DFT results

- L11 NiCu [R-3m], +3% uniaxial strain along [0001]: DFT-PBEsol (remark: doubtful) mean density of states in a window of roughly ±0.2 eV centred on EF 0.835 states/eV per atom, spin polarization around the Fermi energy -17.27 %
- Ti2SeS [Imm2]: DFT (LDA) mean density of states in a window of roughly ±0.2 eV centred on EF 0.194 states/eV per atom, Fermi velocity averaged over the Fermi surface 2.447 10⁵ m/s
- TaMoN2Br2 [P-6m2], on the lattice of TaMoN2I2: DFT-PBE mean density of states in a window of roughly ±0.2 eV centred on EF 1.153 states/eV per atom, maximum local spin moment 0.000 Bohr magnetons
- NiMn [P4/mmm], on the lattice of IrMn: LDA (VWN) mean density of states in a window of roughly ±0.2 eV centred on EF 1.088 states/eV per atom, Fermi velocity averaged over the Fermi surface 3.130 10⁵ m/s, spin polarization around the Fermi energy -3.94 %, maximum local spin moment 3.334 Bohr magnetons
- Zn2Sn2C3 [R3m]: DFT-PBE mean density of states in a window of roughly ±0.2 eV centred on EF 0.140 states/eV per atom
- LaSe [Fm-3m], on the lattice of LaTe: WC mean density of states in a window of roughly ±0.2 eV centred on EF 0.781 states/eV per atom, Fermi velocity averaged over the Fermi surface 5.454 10⁵ m/s
- CoNi3 [I4/mmm], ε = +3% along [001], all other strain components zero: DFT (LDA) mean density of states in a window of roughly ±0.2 eV centred on EF 1.329 states/eV per atom, Fermi velocity averaged over the Fermi surface 2.496 10⁵ m/s, spin polarization around the Fermi energy -73.50 %, maximum local spin moment 1.659 Bohr magnetons [experiment: unstrained CoNi3 (alloy, Fm-3m): ordered moment 1.9 μB (for Co, neutron diffuse scattering)]
- TiTaN2 [P-6m2], at 2 GPa: SCAN mean density of states in a window of roughly ±0.2 eV centred on EF 0.419 states/eV per atom, Fermi velocity averaged over the Fermi surface 3.982 10⁵ m/s
- WVN2 [P4/mmm], at a pressure of 2.5 GPa: revPBE mean density of states in a window of roughly ±0.2 eV centred on EF 0.711 states/eV per atom
- BaLaSn2O6 [R32], at a pressure of 6 GPa: BLYP mean density of states in a window of roughly ±0.2 eV centred on EF 0.105 states/eV per atom
- CuAlTe2 [R-3m]: rSCAN mean density of states in a window of roughly ±0.2 eV centred on EF 0.403 states/eV per atom, Fermi velocity averaged over the Fermi surface 5.362 10⁵ m/s
- Fe7Co [P-6m2], at 4 GPa: DFT-r2SCAN mean density of states in a window of roughly ±0.2 eV centred on EF 1.202 states/eV per atom
- NbMo2C3 [P-62m], at a pressure of 10 GPa: DFT-r2SCAN mean density of states in a window of roughly ±0.2 eV centred on EF 0.340 states/eV per atom
- TaGeSi [Fdd2], +0.5% uniaxial strain along [100]: SCAN mean density of states in a window of roughly ±0.2 eV centred on EF 0.272 states/eV per atom
- CuSn2Sb2 [P-3m1], at a pressure of 2 GPa: DFT-PBEsol mean density of states in a window of roughly ±0.2 eV centred on EF 0.495 states/eV per atom
- CoNi3Al4 [R3]: DFT-PBE mean density of states in a window of roughly ±0.2 eV centred on EF 0.658 states/eV per atom
- ZrNbN2 [P4/mmm]: DFT-PBE mean density of states in a window of roughly ±0.2 eV centred on EF 0.457 states/eV per atom, Fermi velocity averaged over the Fermi surface 8.227 10⁵ m/s
- hcp elemental lithium [P6_3/mmc]: revPBE mean density of states in a window of roughly ±0.2 eV centred on EF 0.489 states/eV per atom, Fermi velocity averaged over the Fermi surface 7.980 10⁵ m/s
- ε-Fe2N-type tungsten hemicarbide, biaxially strained by +3% in the (0001) plane, cell otherwise fixed: DFT (LDA) mean density of states in a window of roughly ±0.2 eV centred on EF 0.632 states/eV per atom
- tantalum monophosphide [P-6m2], biaxially strained by +1.2% in the (0001) plane: DFT-PBE mean density of states in a window of roughly ±0.2 eV centred on EF 0.164 states/eV per atom, Fermi velocity averaged over the Fermi surface 4.011 10⁵ m/s, elastic strain energy 4.059 meV/atom, mean in-plane stress (negative in compression) 3.503 GPa
- MnFeCo6 [P4/mmm], using the MnFePt6 cell parameters: DFT-PBE mean density of states in a window of roughly ±0.2 eV centred on EF 1.417 states/eV per atom, spin polarization around the Fermi energy -74.74 %, maximum local spin moment 3.735 Bohr magnetons
- tetragonal barium iron arsenide, biaxially strained by +1% in the (001) plane: MS2 mean density of states in a window of roughly ±0.2 eV centred on EF 0.613 states/eV per atom, elastic strain energy 1.132 meV/atom, mean in-plane stress (negative in compression) 1.054 GPa
- W3Ti [R-3m], using the W3Mo cell parameters: DFT-PBEsol mean density of states in a window of roughly ±0.2 eV centred on EF 0.884 states/eV per atom, Fermi velocity averaged over the Fermi surface 4.719 10⁵ m/s, Drude ħω_p (ab-plane component) 6.445 eV, mean ρ0 × λ over crystal directions 6.828 10⁻¹⁶ Ω m², bulk resistivity × MFP, basal plane 7.412 10⁻¹⁶ Ω m², ρ0λ along c 5.898 10⁻¹⁶ Ω m²
- GaAlNP [Pmm2], biaxially strained by -2% in the (001) plane: DFT-PBE (remark: doubtful) mean density of states in a window of roughly ±0.2 eV centred on EF 0.067 states/eV per atom
- FeCoMn2 [Fm-3m]: DFT-PBE mean density of states in a window of roughly ±0.2 eV centred on EF 0.922 states/eV per atom, Fermi velocity averaged over the Fermi surface 2.677 10⁵ m/s, spin polarization around the Fermi energy 76.83 %, maximum local spin moment 2.296 Bohr magnetons
- SrRh2P2 [I4/mmm]: revPBE mean density of states in a window of roughly ±0.2 eV centred on EF 0.713 states/eV per atom
- B2 AlRh: r2SCAN+rVV10 mean density of states in a window of roughly ±0.2 eV centred on EF 0.233 states/eV per atom, G_VRH 108.8 GPa, Young's modulus (Voigt–Reuss–Hill average) 280.3 GPa, C11 337.6 GPa, C12 161.3 GPa, C44 125.3 GPa
- AgIn4 [P-6m2]: DFT-r2SCAN (remark: doubtful) mean density of states in a window of roughly ±0.2 eV centred on EF 0.325 states/eV per atom
- Pd4ZnPb [P-6m2]: optB88-vdW mean density of states in a window of roughly ±0.2 eV centred on EF 0.393 states/eV per atom
- CoRu [P3m1]: DFT (LDA) (remark: doubtful) mean density of states in a window of roughly ±0.2 eV centred on EF 1.390 states/eV per atom, spin polarization around the Fermi energy -11.51 %, maximum local spin moment 1.368 Bohr magnetons
- SnNiPF [P4/mmm], at 12 GPa: LDA (VWN) mean density of states in a window of roughly ±0.2 eV centred on EF 0.891 states/eV per atom, Fermi velocity averaged over the Fermi surface 2.627 10⁵ m/s, spin polarization around the Fermi energy -70.41 %, maximum local spin moment 0.553 Bohr magnetons
- Ge2Ga2Se5 [P-3m1]: rev-vdW-DF2 mean density of states in a window of roughly ±0.2 eV centred on EF 0.182 states/eV per atom